DFT results

| compound | space group | case | experiment | theory | remark | result |
|---|---|---|---|---|---|---|
| Hf2ZrSiO8 | P2 | at the lattice parameters of Hf2ZrTiO8 | - | r2SCAN | - | CBM effective mass 1.07 m_e |
| InGa4AlN6 | Cm | -1% equibiaxial strain in (010) | - | GFN1-xTB (tight binding) | - | mean atomic volume 13 Å³/atom |
| HfNiGe2Si2 | C2 | at a pressure of 5 GPa | - | r2SCAN | - | mean atomic volume 15 Å³/atom |
| In2CTe | R3m | - | - | PBE+D4 | without LO-TO splitting | highest Γ-point phonon frequency 484 1/cm |
| Ta3Ni3Ge2Si | P-6 | - | - | r2SCAN | - | total DOS at the Fermi energy 0.733 states/eV per atom |
| TaNbO4 | Pmmm | at 6 GPa | - | r2SCAN | - | mean atomic volume 12 Å³/atom |
| Fe3Pt2Ni3 | P-4m2 | - | - | r2SCAN | - | density of states within about 0.2 eV of the Fermi energy 0.700 states/eV per atom; spin polarization near EF -60.46 %; maximum local spin moment 3.216 μB |
| fluorite-type AuIn2 | - | - | Debye temperature 187 K | PBE | - | elastic stiffness constant C44 19.18 GPa; Voigt-Reuss-Hill Poisson ratio ν_VRH 0.347; polycrystalline longitudinal sound velocity 2.844 km/s; shear sound speed (polycrystalline) 1.377 km/s; ΘD (elastic) 157.6 K |
| BaCa2PbO | P4/mmm | - | - | RPBE | - | mean atomic volume 28 Å³/atom |
| MnGaAl3O7 | Cmme | - | - | r2SCAN | - | total magnetic moment per atom 0.4 μB per atom |
| LuSi2NbO8 | I-4m2 | - | - | PBEsol | - | ΘD (elastic) 633.9 K |
| wurtzite InP | P63mc | - | InP (P63mc): band gap 1.42 eV (nanostructure, 300 K, photoluminescence) | HSE06+D3(BJ) | - | calculated lowest direct bandgap 1.281 eV |
| BaCu3Ga4 | P4/mmm | +1.5% biaxial strain in the (001) plane | - | WC | - | density of states within about 0.2 eV of the Fermi energy 0.445 states/eV per atom |
| TiNb3 | P2/m | - | Ti0.25Nb0.75 (alloy, Im-3m): Young's modulus 104 GPa (298 K, dynamic impact), Debye temperature 265 K (calorimetric, low-temperature specific heat) | MACE-MPA-0 (machine-learned potential) | - | GH 16.46 GPa; VRH-averaged elastic modulus E 47.49 GPa; Voigt-Reuss-Hill Poisson ratio ν_VRH 0.442; polycrystalline longitudinal sound velocity 4.584 km/s; shear sound speed (polycrystalline) 1.477 km/s; ΘD (elastic) 191.1 K |
| SrMg2Al | P4/mmm | at the lattice parameters of SrMg2Tl | - | PBEsol | without LO-TO splitting | highest Γ-point phonon frequency 230 1/cm |
| lanthanum scandate | P3m1 | - | LaScO3 (Pnma): band gap 6.0 eV (onset of optical conductivity) | HSE06 | - | calculated VBM–CBM gap 5.2 eV |